Simulation summary

We ran MACE-MPA-0 (machine-learned potential) on CuZnGe2O6 (space group R3) and found that its incompressibility is 183 GPa. We ran Stillinger-Weber (force field) on HgZn4S3Se2 (space group Cm) and found that its incompressibility is 77 GPa. When GeSi3 (space group P-4m2) is calculated with GFN1-xTB (tight binding), the incompressibility is 81 GPa. When VB2 (space group P6_3/mmc) is calculated with MACE-MPA-0 (machine-learned potential), the incompressibility is 313 GPa. When VB2 (P6/mmm) is measured, the bulk modulus is 322 GPa. We ran PET-OMAD-S+D3(BJ) (machine-learned potential) on SnSi4C5 (space group R3m) and found that its incompressibility is 199 GPa. When trigonal Te (space group P3_121) is calculated with PET-MAD-S 1.6 (machine-learned potential) (remark: doubtful: it relaxed to a cell whose proportions differ from the given one's by over 8%), the incompressibility is 18 GPa. In experiments on Te (P3121), the bulk modulus is 23 GPa (298 K). We ran SevenNet-0 (machine-learned potential) on CoNi7Ge4Si4 (space group Pm) and found that its incompressibility is 152 GPa. When Ge3SSeTe (space group P3m1) is calculated with DFT-LDA, the incompressibility is 52 GPa. When Fe3Sn (space group Fm-3m) is calculated with DFT (PBE), the incompressibility is 142 GPa. We ran PET-MAD-S 1.6 (machine-learned potential) on Ta2NbWO8 (space group Imm2) and found that its incompressibility is 249 GPa. When Ga4Al2N3P3 (space group Cm) is calculated with MACE-MPA-0 (machine-learned potential), the incompressibility is 93 GPa. When gamma′-TaCo3 is calculated with DFT (PBE), the incompressibility is 248 GPa. When defect chalcopyrite ZnGa2Se4 (space group I-4) is calculated with PET-OMAD-S (machine-learned potential), the incompressibility is 41 GPa. When ZnGa2Se4 (defect stannite, I-42m) is measured, the bulk modulus is 47 GPa (powder, 300 K, high-pressure X-ray diffraction). We ran MACE-MPA-0 (machine-learned potential) on TaSiC2 (space group P6_3mc) and found that its incompressibility is 165 GPa. When Mg3S2Se (space group P3m1) (at 3 GPa) is calculated with PET-OMat-S (machine-learned potential), the incompressibility is 63 GPa. We ran EAM (force field) on Cu2PtNi (space group Cmmm) and found that its incompressibility is 177 GPa. When SrTaNO2 (space group C2/m) is calculated with PET-MAD-S 1.6 (machine-learned potential), the incompressibility is 164 GPa. When PdZnPb2O6 (space group R3) is calculated with SevenNet-0 (machine-learned potential), the incompressibility is 104 GPa. We ran DFT (PBEsol) on AlN (space group P63/mmc) (started as NiAs type) and found that its incompressibility is 240 GPa. When AlN (P63mc) is measured, the bulk modulus is 200 GPa. We ran DFT (PBEsol) on B2 RuAl (space group Pm-3m) and found that its incompressibility is 219 GPa. In the lab, it shows a bulk modulus of 208 GPa. When half-Heusler TiNiSi is calculated with PET-OMat-S (machine-learned potential), the incompressibility is 139 GPa. We ran DFT (PBE) on alpha-MnS (space group Fm-3m) (remark: not the ground state) and found that its incompressibility is 53 GPa. When it is measured, the bulk modulus is 81 GPa (298 K, isothermal). When NbSF2 (space group P4/mmm) is calculated with SevenNet-l3i5 (machine-learned potential), the incompressibility is 96 GPa. When AuGe2 (space group Fm-3m) is calculated with SevenNet-0 (machine-learned potential), the incompressibility is 72 GPa. We ran rev-vdW-DF2 on 6H-SiC (started as P63mc (form 2)) and found that its incompressibility is 215 GPa. Experiment gives it a bulk modulus of 230.2 GPa (6H, pressure derivative fixed at 4, XRD). We ran MACE-MPA-0 (machine-learned potential) on MoOs2Al (space group Fm-3m) and found that its incompressibility is 364 GPa. When KLaTi2O6 (space group Amm2) is calculated with DFT (PBEsol), the incompressibility is 164 GPa. When Pb3S2Se (space group I4/mmm) is calculated with DFT-LDA, the incompressibility is 63 GPa. When Al4P3As (space group P-4m2) is calculated with DFT (PBE), the incompressibility is 79 GPa. When NiO (space group R-3m) is calculated with AM05, the incompressibility is 224 GPa. As measured, it has a bulk modulus of 173.7 GPa (298 K, Voigt-Reuss-Hill average of measured pseudocubic elastic constants). When Ir is calculated with vdW-DF-cx, the incompressibility is 373 GPa. As measured, Ir (Fm-3m) has a bulk modulus of 355 GPa (fcc, 300 K). When GeTe (space group P6_3/mmc) is calculated with PET-OMat-S (machine-learned potential), the incompressibility is 46 GPa. In experiments on GeTe (R3m), the bulk modulus is 49.9 GPa.